| Compound | Space group | Case | Theory | Result | experiment |
|---|---|---|---|---|---|
| h-BN | P63/mmc | +0.5% uniaxial strain along [1-100] | rev-vdW-DF2 | computed direct gap E_g,dir 3.499 eV | BN (hexagonal (layered), P63/mmc): smallest direct gap 6.42 eV (film, 300 K, photocurrent excitation spectroscopy) |
| monoclinic Al2Se3S2 | Cm, #8 | +2% uniaxial strain along [010], other dimensions held | DFT-r2SCAN | direction-averaged hole mass m_h (harmonic mean) 3.183 m_0; elastic strain energy 2.927 meV/atom; axial stress under uniaxial loading (tensile positive) 2.026 GPa | - |
| cubic Pb6SiS8 | F-43m, #216 | - | HSE12 | computed direct gap E_g,dir 3.089 eV | - |
| tetragonal SrFe2ZrO6 | P4/mmm, #123 | - | DFT-PBEsol | magnetization M 0.41 μ_B/atom | - |
| monoclinic Pd6Au5In | P2/m, #10 | on the lattice of Pd6Au5Ag | DFT-PBEsol | bulk modulus 196 GPa | - |
| rhombohedral SnGe6Se3Te4 | R3m, #160 | -0.75% biaxial strain in the (0001) plane | r2SCAN+rVV10 | out-of-plane strain ε_⊥ for the (0001) orientation 0.934 % | - |
| ZrTe2 | P63mc | +1.2% uniaxial strain along [11-20] | r2SCAN+rVV10 | DOS within ~0.2 eV of E_F 0.245 states/eV per atom | - |
| orthorhombic LaNi2AsN | Cmcm, #63 | +4.5% shear strain between [001] and [010] | DFT-PBEsol | R(589 nm) 44.16 %; optical constant n at 589 nm 2.547; k at 589 nm 2.380; optical constant n at 193 nm 2.160; k at 193 nm 1.562 | - |